{"formula": "Cs₂Hg₂MnCl₄", "sg": "I4/mmm, No. 139", "xc": "r2SCAN+rVV10", "cell volume per atom [A^3/atom]": 29.8}
{"formula": "BaSr₂RhO₆", "sg": "P2₁/c, No. 14", "xc": "r2SCAN", "cell volume per atom [A^3/atom]": 15.5}
{"formula": "Zn₇Al₆", "sg": "R-3m, No. 166", "xc": "r2SCAN", "cell volume per atom [A^3/atom]": 15.4}
{"formula": "Sr₂Mg₇", "sg": "R-3m, No. 166", "xc": "r2SCAN", "cell volume per atom [A^3/atom]": 29.1}
{"formula": "KTaV₂O₈", "sg": "Pnma, No. 62", "xc": "r2SCAN", "cell volume per atom [A^3/atom]": 15.2}
{"formula": "HfTi₄Ta", "sg": "C2/m, No. 12", "xc": "r2SCAN", "cell volume per atom [A^3/atom]": 18.5}
{"formula": "K2Hg(SeO3)2", "sg": "R-3m", "xc": "r2SCAN", "cell volume per atom [A^3/atom]": 16.5}
{"formula": "CsAgMn₂Cl₆", "sg": "C2/c, No. 15", "xc": "r2SCAN+U+rVV10", "cell volume per atom [A^3/atom]": 27.9}
{"formula": "HfCu2Au", "sg": "Pmmn", "xc": "r2SCAN", "cell volume per atom [A^3/atom]": 15.2}
{"formula": "Ca5PdIn4", "sg": "P4/mmm", "xc": "r2SCAN", "cell volume per atom [A^3/atom]": 26.8}
{"formula": "C₁₄H₁₉NO₂", "sg": "P2₁, No. 4", "xc": "r2SCAN+rVV10", "cell volume per atom [A^3/atom]": 8.0}
{"formula": "Tm₃AuO₆", "sg": "P-1, No. 2", "xc": "r2SCAN", "cell volume per atom [A^3/atom]": 12.9}
{"formula": "Y₃Zn₄Ge₄", "sg": "Immm, No. 71", "xc": "r2SCAN", "cell volume per atom [A^3/atom]": 19.2}
{"formula": "AgMnF₄·4H₂O", "sg": "P2₁/m, No. 11", "xc": "r2SCAN+U+rVV10", "cell volume per atom [A^3/atom]": 9.4}
{"formula": "Ba₄InIrO₈", "sg": "Cmmm, No. 65", "xc": "r2SCAN", "cell volume per atom [A^3/atom]": 16.4}
{"formula": "SrScAu₄Zn₂", "sg": "R-3m, No. 166", "xc": "r2SCAN", "cell volume per atom [A^3/atom]": 20.4}
{"formula": "La₃Pt₄Ga₄", "sg": "Immm, No. 71", "xc": "r2SCAN", "cell volume per atom [A^3/atom]": 20.5}
{"formula": "TiAgAl", "sg": "Imma", "xc": "r2SCAN", "cell volume per atom [A^3/atom]": 16.8}
{"formula": "Ba₃Pt₂ScO₉", "sg": "P-3m1, No. 164", "xc": "r2SCAN", "cell volume per atom [A^3/atom]": 13.5}
{"formula": "Sn₃(P₂O₇)₂", "sg": "P2₁/c, No. 14", "xc": "r2SCAN", "cell volume per atom [A^3/atom]": 14.5}
{"formula": "SrMg2Au", "sg": "Cmcm", "xc": "r2SCAN", "cell volume per atom [A^3/atom]": 26.2}
{"formula": "Li₂Ti₂(PO₄)₃", "sg": "Pbcn, No. 60", "xc": "r2SCAN+U", "cell volume per atom [A^3/atom]": 11.9, "expt.": "volume 11.79 Å³/atom (290 K, diffraction)"}
{"formula": "C14H12BrNO2", "sg": "Pc", "xc": "r2SCAN+rVV10", "cell volume per atom [A^3/atom]": 9.8}
{"formula": "Ca₂Ni₂Zn₁₅", "sg": "R-3m, No. 166", "xc": "r2SCAN", "cell volume per atom [A^3/atom]": 15.3}